DFT results

formula & symmetry & system & observed & method & remark & result \\
\hline
Be$_2$Cd$_3$STe$_4$ & #8 & - & - & LDA & - & calculated smallest direct gap 0.996 eV \\
Sn$_5$Ge$_3$O$_8$ & #99 & (001)-plane biaxial strain: +2.4%, cell clamped out of plane & - & HSE06@PBE & - & calculated smallest direct gap 1.998 eV \\
beryllium cadmium mercury sulfide (BeCd$_2$HgS$_4$) & #121 & - & - & MN15 & - & calculated smallest direct gap 3.585 eV; median energy of optical transitions 8.344 eV \\
magnesium gallium vanadium oxide (Mg$_2$GaVO$_6$) & #146 & - & - & PBEsol & - & calculated smallest direct gap 2.001 eV \\
GeClBr & C2/m & at 6 GPa & - & DSH & - & calculated smallest direct gap 3.108 eV \\
Ba$_2$SbBr & #166 & cell parameters taken from Ba$_2$BiBr & - & LDA & - & calculated smallest direct gap 1.073 eV \\
GaSiSbN$_4$ & #146 & - & - & MS2 & - & calculated smallest direct gap 1.820 eV \\
C$_7$H$_8$N$_4$S & #4 & under 2 GPa & - & GW (G0W0@r²SCAN) & - & calculated smallest direct gap 4.768 eV \\
Al$_2$Ag$_2$S$_3$Te & #5 & +1.6% axial strain in the [001] direction & - & LDA & - & calculated smallest direct gap 1.391 eV \\
C$_6$H$_{12}$Se$_2$ & #2 & - & - & RS-DDH+SOC & - & calculated smallest direct gap 4.263 eV \\
tetragonal perovskite TiBaO$_3$ & - & under uniaxial strain of +2.4% in the [110] direction, other dimensions fixed & unstrained TiBaO3 (tetragonal, P4mm): smallest direct gap = 3.05 eV (single crystal, 298 K, from k^2 extrapolation, optical absorption edge) & GW (G0W0@PBE) & - & calculated smallest direct gap 3.500 eV \\
C$_4$H$_4$FN$_3$O & #14 & under 4 GPa & - & HSE06+D3 & - & calculated smallest direct gap 4.381 eV \\
CsCuSe & P63/mmc & - & - & HSE12 & - & calculated smallest direct gap 1.721 eV; median energy of optical transitions 6.288 eV \\
strontium lead telluride (SrPbTe$_2$) & #123 & - & - & B3PW91 & - & calculated smallest direct gap 2.003 eV \\
barium lanthanum tantalum oxide (Ba$_2$LaTaO$_6$) & #14 & (010) in-plane biaxial strain of +2.4% & - & HSE06 & - & calculated smallest direct gap 5.059 eV; strain energy E$_s$ 12.10 meV/atom; average in-plane normal stress (+ tensile, − compressive) 4.877 GPa \\
C26H18N4Ni & Cmc21 & at 4 GPa & - & TASK & - & calculated smallest direct gap 1.494 eV \\
lutetium niobium oxide (Lu$_3$NbO$_7$) & #62 & - & Lu3NbO7 (alloy, Fm-3m): band gap = 3.8 eV (absorption edge in optical transmission) & HSE06 & - & calculated smallest direct gap 4.423 eV \\
C8H10 & Pbca & -3% biaxial strain in the (100) plane & - & HSE06+D3 & - & calculated smallest direct gap 7.146 eV \\
Cd$_5$Mg$_2$STe$_6$ & #8 & +2% axial strain in the [010] direction & - & M06 & - & calculated smallest direct gap 2.172 eV \\
cesium rubidium rhenium oxide (CsRb$_2$ReO$_4$) & #82 & -3.6% axial strain in the [110] direction & - & HSE06 & - & calculated smallest direct gap 3.344 eV \\
lithium bismuth oxide (LiBiO$_2$) & #11 & - & - & PBEsol+U+D3 & - & calculated smallest direct gap 2.112 eV \\
Ba3As2Sb & P-62m & -3.6% biaxial strain in the (10-10) plane & - & HSE06 & - & calculated smallest direct gap 1.155 eV; strain energy E$_s$ 16.86 meV/atom; average in-plane normal stress (+ tensile, − compressive) -1.914 GPa \\
C6H4ClNO2 & P-1 & at 1.5 GPa & - & HSE06+D3 & - & calculated smallest direct gap 4.532 eV \\
sodium gold hafnium telluride (NaAu$_3$HfTe$_4$) & #215 & (001) in-plane biaxial strain of +2.4% & - & r2SCAN & - & calculated smallest direct gap 0.996 eV \\
Ge2Sb2Se5 & Cm & +0.5% uniaxial strain along [100] & - & GW (G0W0@HSE06) & doubtful & calculated smallest direct gap 0.248 eV \\
Pb4Zn4Se7Te & P3m1 & - & - & HSE06 & - & calculated smallest direct gap 1.061 eV \\
Ca-Li-Bi compound CaLiBi & #129 & - & - & LDA & - & calculated smallest direct gap 0.829 eV \\
PbB$_2$S$_4$ & #97 & cell parameters taken from PbB$_2$Se$_4$ & - & HSE06 & - & calculated smallest direct gap 3.046 eV; direction-averaged hole mass m$_h$ (harmonic mean) 0.539 m₀ \\
CIN & #160 & - & - & LDA & - & calculated smallest direct gap 4.491 eV \\
C$_{15}$H$_{30}$InN$_3$O$_3$S$_3$ & #2 & under 1.5 GPa & - & HSE12 & - & calculated smallest direct gap 5.289 eV \\
CdZn2STe2 & C222 & +2% biaxial strain in the (001) plane & - & HSE06 & - & calculated smallest direct gap 0.840 eV; strain energy E$_s$ 5.067 meV/atom; average in-plane normal stress (+ tensile, − compressive) 1.591 GPa \\
COTe & R3m & - & - & HSE06+D3 & - & calculated smallest direct gap 4.150 eV; direction-averaged hole mass m$_h$ (harmonic mean) 1.735 m₀ \\